We ran r2SCAN+rVV10 on rhombohedral TaPdBaKO6 (No. 160) and found that its V/N is 13.3 A^3/atom. When LiCuO2 (P21/m) is calculated with r2SCAN+U+rVV10, the V/N is 9.2 A^3/atom. We ran optB86b-vdW on KSrI2F (P4/nmm) and found that its V/N is 31.7 A^3/atom. When hexagonal Bi4SnTi3Cs (No. 191) is calculated with r2SCAN+rVV10, the V/N is 30.2 A^3/atom. We ran r2SCANh on triclinic AuMn5Ag6F36 (No. 2) and found that its V/N is 13.0 A^3/atom. When Pd3Sn2Ge (P21/c) is calculated with DFT-r2SCAN, the V/N is 18.4 A^3/atom. When tetragonal SnMg2SiP4 (No. 82) is calculated with DFT-r2SCAN, the V/N is 22.8 A^3/atom. When hexagonal Re5NbN3 (No. 186) is calculated with DFT-r2SCAN, the V/N is 11.6 A^3/atom. When V4Au2C2N (P-3m1) is calculated with DFT-r2SCAN, the V/N is 11.4 A^3/atom. We ran DFT-r2SCAN on tetragonal CrCoMgO4 (No. 91) and found that its V/N is 9.9 A^3/atom. We ran r2SCAN+rVV10 on Gd2Os (I4/mmm) and found that its V/N is 25.6 A^3/atom. When orthorhombic MnTaSi (No. 62) is calculated with DFT-r2SCAN, the V/N is 13.9 A^3/atom. We ran DFT-r2SCAN on orthorhombic Pd11NiZr4 (No. 38) and found that its V/N is 15.8 A^3/atom. When cubic ZrNi2Sb (No. 225) is calculated with DFT-r2SCAN, the V/N is 15.4 A^3/atom. When triclinic Hf15SrO31 (No. 1) is calculated with DFT-r2SCAN, the V/N is 12.0 A^3/atom. We ran r2SCANh on triclinic Ti15Ca16TeO48 (No. 1) and found that its V/N is 11.3 A^3/atom. We ran DFT-r2SCAN on orthorhombic Co4Th7Ge2Si7 (No. 65) and found that its V/N is 21.5 A^3/atom. When ZrSnSe (P4/nmm) is calculated with DFT-r2SCAN, the V/N is 22.1 A^3/atom. When orthorhombic TbCoO3 (terbium cobaltite) (No. 62) is calculated with r2SCAN+U, the V/N is 10.3 A^3/atom. Measurements on TbCoO3 (Pnma) find a volume of 10.42 Å³/atom (diffraction). When hexagonal CuScGe (No. 189) is calculated with DFT-HSE06, the V/N is 16.3 A^3/atom. We ran DFT-PBEsol on monoclinic In4Ni4LaNa (No. 10) and found that its V/N is 19.8 A^3/atom. When tetragonal MoZn3N4 (No. 121) is calculated with DFT-HSE06, the V/N is 12.2 A^3/atom. Experimentally, MoZn3N4 (Pmn21) has a volume of 12.33 Å³/atom (295 K, diffraction). We ran DFT-r2SCAN on trigonal Hg8Mg9Br18 (No. 162) and found that its V/N is 29.5 A^3/atom. When orthorhombic BiLiS2 (No. 67) is calculated with r2SCAN+rVV10, the V/N is 21.3 A^3/atom.